PET-OMAD-S (machine-learned potential) run on HfTi3Si2Ge2 [Pm], -0.75% biaxial strain parallel to (001) finished: average volume per atom = 15.5 Å^3/atom
rev-vdW-DF2 run on AlB2P3 [Cmcm], external pressure of 1 GPa finished: average volume per atom = 17.3 Å^3/atom
SevenNet-0 (machine-learned potential) run on hexagonal NbB2, external pressure of 5 GPa finished: average volume per atom = 9.2 Å^3/atom
r²SCAN run on trirutile FeTa2O6, FM finished: average volume per atom = 11.6 Å^3/atom [expt.: FeTa2O6 (P42/mnm): volume 11.58 Å³/atom (diffraction)]